Simulation summary

PET-OMat-S (machine-learned potential) gives ZrNbV4 [F-43m] a lowest optical phonon at the zone centre (negative if imaginary) of 170.7 cm⁻¹. SevenNet-0 (machine-learned potential) predicts that Zr2N2Te [P63/mmc] (remark: without LO-TO splitting) has a highest zone-center phonon of 461 cm⁻¹. r2SCAN+rVV10 gives HfWS2Se2 [C2/m] (in the HfTiS2Se2 lattice) (remark: without LO-TO splitting) a highest zone-center phonon of 318 cm⁻¹. r2SCAN+D3(BJ) gives Mg2HgZnSe4 [Pmm2] (remark: doubtful) a hole mass (harmonic mean over directions) of 0.426 m_e. PBE0-1/3 gives InAl3AsSb3 [Cm] (at 2 GPa) a calculated smallest direct gap of 2.168 eV. optPBE-vdW gives NiAgO2 [P2/m] a volume of 12.0 Å³ per atom. In experiments on NiAgO2 (R-3m), the volume is 11.45 Å³/atom (diffraction). CHGNet 0.3.0 (machine-learned potential) predicts that YAgO2 [P63/mmc] has a volume of 17.0 Å³ per atom. HSE predicts that Y2NiZnSi2 [Pmm2] (at p = 7.5 GPa) has a calculated band gap of 0.00 eV.